With r2SCAN meta-GGA, we obtain for Mn3Si [Pm-3m] (on the lattice of Mn3Ge) (remark: without LO-TO splitting) an ω_max(Γ) of 258 1/cm.
With N12, we obtain for Ca2 Nb1 O6 Sc1 [No. 225] (remark: without LO-TO splitting) an ω_max(Γ) of 899 1/cm.
Calculations on As1 Ba2 [No. 139] ((100) plane strained biaxially by +3%) with r2SCAN meta-GGA (remark: without LO-TO splitting) yield an ω_max(Γ) of 124 1/cm.
Calculations on C1 Rb1 [No. 189] with DFT (PBEsol) (remark: without LO-TO splitting) yield an ω_max(Γ) of 1846 1/cm.
With PET-OMat-S (machine-learned potential), we obtain for La2 Rh1 Te1 [No. 166] (remark: without LO-TO splitting) an ω_max(Γ) of 138 1/cm.
With HSE06 hybrid DFT, we obtain for hexagonal FeGe [P6/mmm] (remark: without LO-TO splitting) an ω_max(Γ) of 305 1/cm. Measurements on FeGe (cubic B20, P213) find a highest zone-centre phonon of 290 cm⁻¹ (single crystal, far-infrared reflectivity).
Calculations on Ga1 Sb1 Se4 [No. 112] (in the GaPSe4 lattice) with r2SCAN+D3(BJ) (remark: without LO-TO splitting) yield an ω_max(Γ) of 311 1/cm.
With r2SCAN meta-GGA, we obtain for Ge1 Hf1 O4 [No. 14] (remark: without LO-TO splitting) an ω_max(Γ) of 813 1/cm.
Calculations on Au1 Cs1 F6 Rb1 [No. 8] ((010) plane strained biaxially by +1%) with PET-MAD-S 1.6 (machine-learned potential) (remark: without LO-TO splitting) yield an ω_max(Γ) of 576 1/cm.
With HSE06 hybrid DFT, we obtain for Ti3SiC [Pm-3m] (remark: without LO-TO splitting) an ω_max(Γ) of 721 1/cm.
With PET-MAD-S 1.6 (machine-learned potential), we obtain for Al1 As1 N2 Ti4 [No. 187] (remark: without LO-TO splitting) an ω_max(Γ) of 567 1/cm.
With DFT (PBEsol), we obtain for K1 Mg1 Rb1 Se4 Zn2 [No. 8] (remark: without LO-TO splitting) an ω_max(Γ) of 274 1/cm.
With r2SCAN meta-GGA, we obtain for Mn2 Pt3 [No. 139] (remark: not the ground state; without LO-TO splitting) an ω_max(Γ) of 251 1/cm.
Calculations on antiperovskite La3InO [Pm-3m] with DFT-LDA (remark: without LO-TO splitting) yield an ω_max(Γ) of 373 1/cm.
With r2SCAN meta-GGA, we obtain for Ag1 Ca2 Sb1 [No. 225] (remark: without LO-TO splitting) an ω_max(Γ) of 174 1/cm.
Calculations on Cd1 Ni6 Ta1 [No. 123] with PET-OMat-S (machine-learned potential) (remark: without LO-TO splitting) yield an ω_max(Γ) of 249 1/cm.